compound & symmetry & case & functional & remark & result & experiment \\
\hline
monoclinic PbCaP$_2$O$_8$ & C2/c & fixed CaGeP$_2$O$_8$ cell & HSE06 & - & strong-absorption edge at α = 10 × 10⁴ cm⁻¹ 4.598 eV; reflectance at 589 nm 9.288 %; optical constant n at 589 nm 1.877; absorption index k at 589 nm 0.000; optical constant n at 193 nm 1.794; absorption index k at 193 nm 0.426 & - \\
trigonal MoTaSi$_2$C$_4$ & P3m1 & P3m1 ordering, 40% unlike pairs & r2SCAN & - & electronic density of states near the Fermi level (within about 0.4 eV) 0.412 states/eV per atom; ΔE relative to the P3m1 ordered structure (20% unlike pairs) 103.0 meV atom⁻¹ & - \\
tetragonal CoFeV$_2$Ta$_4$ & P4/mmm & - & PBEsol & - & magnetization M 0.04 μB/atom & - \\
PbSi4C4Sn & Cm & - & rMS-RPBEl & doubtful: it includes the strain energy of another functional's geometry & ΔH$_f$ 0.48 eV/atom & - \\
Pb3CdSe4 & Amm2 & at 1 GPa & M08-SO & doubtful & absorption index k at 589 nm 0.000 & - \\
orthorhombic Al$_2$Cu$_2$AgNi$_3$ & Pmmm & - & HSE06 & - & atomic volume 12.3 A^3/atom & - \\
rhombohedral Zn$_3$HgS$_2$Se$_2$ & R3m & - & LMBJ & - & computed bandgap 1.37 eV & - \\
tetragonal RuMo$_3$V$_4$ & P4/mmm & - & SevenNet-0 (machine-learned potential) & - & atomic volume 14.2 A^3/atom & - \\
Te2Se & P63mc & started as Cmc21 & rev-vdW-DF2 & - & ΔH$_f$ 0.02 eV/atom & - \\
monoclinic Cd$_3$PbS$_4$ & Pm & +0.75% (001) biaxial strain & HSE06 & - & longest S bond length in the first coordination shell 2.920 angstrom; lattice strain perpendicular to the (001) planes -1.044 % & - \\
MoPt & Pmma & - & TM & - & electronic density of states near the Fermi level (within about 0.2 eV) 0.701 states/eV per atom; Fermi velocity averaged over the Fermi surface 3.773 10⁵ m/s & - \\
AlN & - & - & PBEsol & - & atomic volume 10.5 A^3/atom & volume = 10.43 Å³/atom (diffraction) \\
hexagonal La$_5$Sb$_3$ & P6$_3$/mcm & - & SCAN & doubtful: it includes the strain energy of another functional's geometry & ΔH$_f$ -1.11 eV/atom & formation enthalpy = -853.7 kJ/mol (300 K, direct-reaction isoperibol calorimetry) \\
monoclinic FeLiBr$_2$I$_2$ & C2 & - & MACE-MPA-0 (machine-learned potential) & doubtful: it relaxed to a cell whose proportions differ from the given one's by over 8% & ΔH$_f$ -0.85 eV/atom & - \\
C16H11ClO & P1 & - & r²SCAN+rVV10 & - & computed min. direct gap 2.366 eV & - \\
orthorhombic GeClI & Pnma & - & rev-vdW-DF2 & - & computed bandgap 2.43 eV & - \\
trigonal Rh$_3$Fe$_2$Ge & P-3m1 & - & SevenNet-l3i5 (machine-learned potential) & - & atomic volume 13.8 A^3/atom & - \\
Au2InPd7Sn2 & Cm & - & PBEsol & - & atomic volume 16.3 A^3/atom & - \\
rhombohedral GaRuCl$_6$ & R-3 & - & r²SCAN+D3(BJ) & - & ΔH$_f$ -0.98 eV/atom & - \\
Cd2HgZnTe4 & Cm & +4.5% shear strain between [001] and [010] & HSE06 & - & computed bandgap 1.04 eV & - \\
orthorhombic MoCrHf$_2$N$_2$ & Amm2 & - & HSE06 & - & computed bandgap 0.00 eV & - \\
monoclinic ZnCd$_4$S$_3$Te$_2$ & Cm & - & r2SCAN & - & ΔH$_f$ -0.70 eV/atom & - \\
CaPt2GaPb & P4/nmm & -2.4% biaxial strain in the (001) plane, other dimensions held & PBEsol & doubtful & strain-induced change in total energy 15.66 meV atom⁻¹ & - \\
hexagonal Hf$_2$CAs & P6$_3$/mmc & -1% (0001) biaxial strain & r2SCAN & - & electronic density of states near the Fermi level (within about 0.2 eV) 0.450 states/eV per atom; strain-induced change in total energy 3.282 meV atom⁻¹; average in-plane stress (tensile positive) -3.282 GPa & - \\
Fe3Rh4Si & I4/mmm & - & PET-OMat-S (machine-learned potential) & - & ΔH$_f$ -0.27 eV/atom & - \\
orthorhombic Al$_8$Ni$_2$Rh$_3$AgIr$_2$ & Amm2 & - & MACE-MPA-0 (machine-learned potential) & without LO-TO splitting & ω$_{max}$(Γ) 363 1/cm & - \\
monoclinic Ga$_4$In$_2$Te$_5$Se & Cm & +1.5% (010) biaxial strain & HSE06+D3 & - & atomic volume 32.5 A^3/atom & - \\
B20 PtAl & P213 & - & r²SCAN+rVV10 & - & atomic volume 14.4 A^3/atom & - \\
trigonal Ni$_2$RhMo$_7$ & P3m1 & fixed Ru$_7$RhNi$_2$ cell & r2SCAN & - & electronic density of states near the Fermi level (within about 0.2 eV) 0.904 states/eV per atom & - \\
cubic Ir$_7$Cr & Fm-3m & +3% (111) biaxial strain & LDA & doubtful & magnetocrystalline anisotropy energy (positive for an easy axis) 0.021 meV atom⁻¹ & - \\
tetragonal IrFeCaGe$_2$ & I-4m2 & +1.5% (100) biaxial strain & HISS & - & magnetization M 0.68 μB/atom & - \\
tetragonal Mg$_2$Na$_2$AsP & P-4m2 & - & PET-OMAD-S (machine-learned potential) & - & minimum optical phonon frequency ω$_{min}$ at the Γ point (imaginary modes negative) 117.3 1/cm & - \\